First-principles data

r2SCAN gives Sc2PdIn (P4/mmm) an average volume per atom of 20.2 Å^3/atom.
r2SCAN gives Y$_2$PdAl (P4/mmm) an average volume per atom of 22.5 Å^3/atom.
r2SCAN+U gives WMo$_{31}$O$_{48}$ (R3) an average volume per atom of 12.0 Å^3/atom.
r2SCAN gives VRh18Zn10B8 (P4/mbm) an average volume per atom of 12.1 Å^3/atom.
PBEsol predicts that MoPt2-type WPt$_2$ has an average volume per atom of 15.0 Å^3/atom.
r2SCAN gives Cu$_3$Pb (Pmmn) an average volume per atom of 15.6 Å^3/atom.
r2SCAN predicts that SrTi2O5 (Cmcm) has an average volume per atom of 12.2 Å^3/atom. Experiment gives SrTi2O5 (Cmm2) a volume of 24.65 Å³/atom (diffraction).
HSE06+D3 predicts that MgCd$_3$S$_4$ (Pmn2$_1$) has an average volume per atom of 23.8 Å^3/atom.
r2SCAN+D4 predicts that niobium trisulphide-HP (P2$_1$/m) has an average volume per atom of 19.0 Å^3/atom.
r2SCAN predicts that Ba2PbGeO5 (P21) has an average volume per atom of 17.8 Å^3/atom.
r2SCAN predicts that dicobalt nitride (Co$_2$N) (P4/mmm) has an average volume per atom of 9.4 Å^3/atom. When Co2N (Pnnm) is measured, the volume is 9.52 Å³/atom (diffraction).
r2SCAN gives TiPt (P-6m2) (spin-unpolarized) an average volume per atom of 15.7 Å^3/atom. Measurements on TiPt (Pm-3m) find a volume of 16.26 Å³/atom (diffraction).
r2SCAN predicts that FeSc$_{24}$Se$_{23}$S$_{24}$ (P1) has an average volume per atom of 21.2 Å^3/atom.
r2SCAN predicts that BiNi2InO6 (R3) has an average volume per atom of 11.5 Å^3/atom.
HSE06 predicts that Ba4Hf3O10 (I4/mmm) has an average volume per atom of 15.4 Å^3/atom.
r2SCAN predicts that TmPdGa (Pnma) has an average volume per atom of 18.8 Å^3/atom.
r2SCAN predicts that CsSmZnTe3 (Cmcm) has an average volume per atom of 37.9 Å^3/atom. Experiment gives it a volume of 36.31 Å³/atom (153 K, diffraction).
r2SCAN+rVV10 gives Li2SnS3 (C2/c) an average volume per atom of 18.0 Å^3/atom. When it is measured, the volume is 18.06 Å³/atom (296 K, diffraction).
r2SCAN+D4 predicts that silver dinitrate (Ag(NO$_3$)$_2$) (C2/c) has an average volume per atom of 13.9 Å^3/atom.
r2SCAN gives Mg$_3$ZnO$_4$ (Pm-3m) an average volume per atom of 9.4 Å^3/atom.
r2SCAN+rVV10 gives Tl$_2$MgCl$_8$ (C2/m) an average volume per atom of 26.3 Å^3/atom.
r2SCAN gives ZrNi$_2$Si$_2$ (P4/nmm) (spin-unpolarized) an average volume per atom of 13.5 Å^3/atom. Measurements on ZrNi2Si2 (I4/mmm) find a volume of 13.61 Å³/atom (diffraction).
r2SCAN predicts that ScCoGa$_4$ (Cmcm) has an average volume per atom of 15.7 Å^3/atom.
r2SCAN gives Mg$_2$In$_2$Te$_5$ (P-3m1) an average volume per atom of 33.2 Å^3/atom.